Simulation summary

HSE06 hybrid DFT run on scandium sesquioxide in #167 finished: theoretical bandgap = 6.01 eV [experiment: Sc2O3 (Ia-3): band gap 6.3 eV]